Ge4Si (space group C2/m), (001) surface, 11.0 Å film, hydrogen-capped | DFT-PBE | E_surf with the bulk solid and H2 molecules as reference states 0.528 J m⁻²
ZrPI (space group P3m1), sheet, 1 layer | AM05 (remark: doubtful) | electron affinity (EA) 4.65 eV
ScSbSeTe2 (space group R3m), Bi substituting for Te (next to 3 Sc), 1 in 14 | PBE+D3(BJ) | lattice constant a 4.041 angstrom | cell length c 29.24 angstrom | average distance from the dopant site to its 3 nearest neighbors 3.008 angstrom | lattice volume change on a per-atom basis -0.597 %
lithium gallium ditelluride (11-20) surface (space group R3m), 8.7 Å film | optB86b-vdW | electron affinity (EA) 4.35 eV
MgZnO2 (space group Cmmm) | HSE03 | calculated bandgap 3.41 eV [experiment: Mg0.5Zn0.5O (alloy): band gap 4.5 eV (film, metastable solid solution)]
bismuth tellurium iodide (space group P3m1), sheet, 3 layers | DFT (LDA) (remark: doubtful) | ionization potential 5.95 eV
MnP-type molybdenum monoarsenide (100) surface, 6.1 Å film | DFT-PBE | surface energy per unit area 1.94 J m⁻²
CuPt-ordered Ga2PAs (11-20) surface, 3.9 Å film | HSE06@PBE | calculated bandgap 2.39 eV [experiment: bulk Ga2PAs (alloy, F-43m): band gap 2.0 eV (300 K)]
Ni3Co4VSi4 (space group Pm), Cu substitutional on Co (site 4 of 4), 25% Cu | DFT-PBEsol | lattice constant a 4.935 angstrom | b 3.674 angstrom | cell length c 7.240 angstrom | average distance from the dopant site to its 13 nearest neighbors 2.571 angstrom | lattice volume change on a per-atom basis 2.078 %
Ge2NI (space group Pmn2_1) | DFT (LDA) (remark: doubtful: it includes the strain energy of another functional's geometry) | E_form 0.02 eV atom⁻¹
CuZnS4 (space group P21/c), (001) surface, 11.9 Å film | DFT-PBE | calculated bandgap 0.00 eV
B2 HfRu (space group Pm-3m), (110) surface, 13.8 Å film | DFT-PBE | surface energy per unit area 2.30 J m⁻²
LiIrGa2, (110) film, about 8 Å thick, with Cd for the outermost Li | RPBE | N(E) within ~0.2 eV of E_F 0.424 states/eV per atom
In4AlP3Sb2 (space group Cm), (010) surface, 4.3 Å film | revPBE+D3(BJ) | ionization potential 5.19 eV
Al6Ga (space group R-3m), Fe substitutional on Al (site 2 of 3), 1 in 24 | DFT-PBEsol | energy of substitution -0.17 eV
FeSeS (100) surface (space group Pmn2_1), 5.2 Å film | DFT-PBEsol (remark: doubtful) | workfunction 4.96 eV
Ge3Si3N8 (space group C2) | LAK | calculated maximum gap around the Fermi energy 3.936 eV | calculated energy gap between occupied and unoccupied states 3.936 eV
SnCo2Sc2Si (space group Fmm2) | DFT (LDA) (remark: doubtful: it includes the strain energy of another functional's geometry) | E_form -0.38 eV atom⁻¹
Sn3Pb3S5Se (space group Cm) | DFT-r2SCAN | E_form -0.55 eV atom⁻¹
Ni2Fe2AsP (11-20) surface (space group R-3m), 7.4 Å film | PW91 | N(E) within ~0.2 eV of E_F 0.572 states/eV per atom | spin polarisation near the Fermi level -37.91 % | maximum atom-resolved spin moment 2.502 Bohr magnetons
CoFe3 (010) surface (space group Cmmm), 4.0 Å film | DFT-PBE | magnetization M 2.49 μB per atom
BaHCl (space group P4/nmm), (100) surface, 6.6 Å film | PBE+D3 | electron affinity (EA) 1.35 eV
LiFeN (space group P63mc), (11-20) surface, 8.8 Å film | PW91 (remark: doubtful: it includes the strain energy of another functional's geometry) | surface energy per unit area 1.76 J m⁻²
α-tin(II) oxide (space group P4/nmm) | PBE+D3 (remark: doubtful: it includes the strain energy of another functional's geometry) | E_form -1.30 eV atom⁻¹ [experiment: formation enthalpy -286 kJ/mol (tetragonal)]